First-principles data

Q: What does HSE06 give for a substitutional germanium impurity at the tin site in orthorhombic AuLa5Sn2 [Pbam, No. 55] (1 in 8)?
A: The energy of substitution is 0.2 eV.

Q: What does PBEsol give for a (110)-oriented surface of cubic CoRuY2 [Fm-3m, No. 225] (9.4 Å film)?
A: The mean density of states in a window of roughly ±0.2 eV centred on E_F is 1.159 states/eV per atom, the spin polarization near the Fermi level is -37.66 % and the largest local magnetic moment (spin contribution) is 0.780 μB.

Task: estimate the PBEsol result for monoclinic Hg2Mg7Se2Te8Zn [Cm, No. 8].
Answer: orientationally averaged effective hole mass (harmonic average) 0.200 m_0 and mixing energy relative to HgZn4SeTe4 and HgMg4SeTe4 in the R3m structure 1.224 meV/atom

Q: What does PBEsol give for a neutral Al vacancy (next to 6 Al, 4 Rh and 4 Ru) in RuRh2NiAl4 [P4mm] (32-atom cell, from the pure elements) (remark: doubtful)?
A: The formation energy is 4.0 eV.

Q: What does PBEsol give for the (10-10) surface of GdPdIn [P-62m] (13.1 Å film)?
A: The γ_surf is 1.4 J/m².

Task: estimate the r²SCAN+rVV10 result for monoclinic NiYZn3 [P2_1/m, No. 11].
Answer: formation energy from the elements -0.3 eV/atom

Q: What does HSE06 give for a (001)-oriented surface of tetragonal GeO6Ti2 [P4_2/mnm, No. 136] (13.2 Å film)?
A: The calculated E_gap is 3.0 eV.

Task: estimate the mTASK result for a (001)-oriented surface of orthorhombic strontium orthosilicate [Fddd, No. 70] (16.1 Å film).
Answer: VBM depth below vacuum 5.6 eV

Q: What does r2SCAN give for the (001) surface of La2Ni3Si2 [C2/m] (17.8 Å film)?
A: The average nearest-neighbor distance is 2.509 Å, the slab thickness between the outermost nuclei is 16.52 Å and the shortest interatomic distance d_min is 2.235 Å.

Q: What does PBEsol give for a (010) surface slab of CoGePt (about 9 Å thick (on the ordered crystal's own axes), with Ru for the outermost Co)?
A: The magnetic moment per atom is 0.1 μB/atom.

Q: What does HSE06 give for Zr4AlAs [P4/mcc]?
A: The mean density of states in a window of roughly ±0.4 eV centred on E_F is 0.496 states/eV per atom.

Q: What does SevenNet-0 (machine-learned potential) give for NiAs-type titanium monoselenide [P6_3/mmc, No. 194]?
A: The mean atomic volume is 17 Å³/atom.
Measurements on it find a volume of 17.06 Å³/atom (diffraction).

Q: What does HSE06 give for monoclinic CGe9 [Cm, No. 8]?
A: The calculated E_gap is 0.0 eV.

Task: estimate the r2SCAN result for a (100)-oriented surface of orthorhombic C2GeSi3 [Pmn2_1, No. 31] (9.3 Å film).
Answer: VBM depth below vacuum 5.1 eV

Task: estimate the PBEsol result for monoclinic Sc6SeTe2 [C2/m, No. 12].
Answer: mean density of states in a window of roughly ±0.2 eV centred on E_F 0.789 states/eV per atom, polycrystalline shear modulus in the Voigt-Reuss-Hill approximation 42.35 GPa, isotropic Young's modulus in the Voigt–Reuss–Hill (VRH) scheme 107.2 GPa, Voigt-Reuss-Hill Poisson ratio ν_VRH 0.266, longitudinal sound speed in the polycrystalline material 5.118 km s⁻¹ and transverse sound velocity v_t of the polycrystalline aggregate 2.889 km s⁻¹

Task: estimate the PBEsol result for a neutral Ga vacancy in EuGaGe [P63/mmc] (36-atom cell) (remark: doubtful).
Answer: mean density of states in a window of roughly ±0.4 eV centred on E_F 2.287 states/eV per atom

Q: What does HISS give for trigonal C4Nb3Ta3W2 [P3m1, No. 156]?
A: The mean density of states in a window of roughly ±0.4 eV centred on E_F is 0.270 states/eV per atom.

Q: What does PET-OMAD-S (machine-learned potential) give for tetragonal Hf4RuZn3 [P4/mmm, No. 123] (remark: without LO-TO splitting)?
A: The highest Γ-point phonon frequency is 178 cm-1.

Q: What does PBEsol give for a neutral barium-site vacancy (site 2 of 2) in rhombohedral AuBa2Si [R3m, No. 160] (28-atom cell, from the pure elements)?
A: The formation energy is 2.0 eV.

Task: estimate the r2SCAN result for a (001)-oriented surface of monoclinic wolframite-type copper(II) tungstate (7.5 Å film) (remark: not the ground state).
Answer: calculated E_gap 0.8 eV
When CuWO4 (phase not stated) is measured, the band gap is 2.3 eV (approximate, n-type).

Task: estimate the MS1 result for Ga substituting for Ti in Ti3Pt [Pm-3n] (1 in 24) (remark: doubtful: it includes the strain energy of another functional's geometry).
Answer: energy of substitution -0.1 eV

Task: estimate the r2SCAN result for orthorhombic I4Na2Pb [Cmmm, No. 65].
Answer: formation energy from the elements -1.3 eV/atom

Q: What does r2SCAN give for a (100)-oriented surface of tetragonal AgFPbSe [P4/nmm, No. 129] (6.1 Å film)?
A: The γ_surf is 0.5 J/m².

Q: What does HSE06 give for a (100)-oriented surface of tetragonal FeNiPdPt [I-4m2, No. 119] (7.6 Å film)?
A: The mean density of states in a window of roughly ±0.2 eV centred on E_F is 0.333 states/eV per atom, the spin polarization near the Fermi level is -40.57 % and the largest local magnetic moment (spin contribution) is 3.664 μB.

Task: estimate the r2SCAN result for La3Pt3InSn2 [Amm2].
Answer: mean density of states in a window of roughly ±0.4 eV centred on E_F 0.384 states/eV per atom, polycrystalline shear modulus in the Voigt-Reuss-Hill approximation 45.85 GPa, isotropic Young's modulus in the Voigt–Reuss–Hill (VRH) scheme 119.2 GPa, Voigt-Reuss-Hill Poisson ratio ν_VRH 0.300, longitudinal sound speed in the polycrystalline material 3.915 km s⁻¹ and transverse sound velocity v_t of the polycrystalline aggregate 2.094 km s⁻¹

Task: estimate the HISS result for tetragonal MoSi2Zr2 [P4/mbm, No. 127].
Answer: mean atomic volume 17 Å³/atom

Task: estimate the HSE06 result for a (100)-oriented surface of tetragonal Al3V4 [I4/mmm, No. 139] (6.2 Å film).
Answer: calculated E_gap 0.0 eV

Q: What does r2SCAN give for the (100) surface of RuRh3 [I4/mmm] (3.8 Å film)?
A: The electron work function is 5.0 eV.

Task: estimate the HISS+SOC result for tetragonal SbSc2 [P4/nmm, No. 129].
Answer: calculated E_gap 0.0 eV

Task: estimate the LDA+U result for In substituting for Zn in LiNbO3-type ZnTiO3 [R3c] (1 in 8).
Answer: net spin magnetic moment per cell 1 μB and largest local magnetic moment (spin contribution) 0.152 μB

Task: estimate the MACE-MPA-0 (machine-learned potential) result for Ga substituting for Hg in CdHgZn2Te4 [P-4m2] (1 in 4).
Answer: energy of substitution 0.1 eV

Q: What does PET-OMat-S (machine-learned potential) give for a neutral cobalt-on-aluminum antisite (12-fold site) in tetragonal Al5Co2Ti [I4/mmm, No. 139] (32-atom cell, from the pure elements)?
A: The formation energy is 0.7 eV.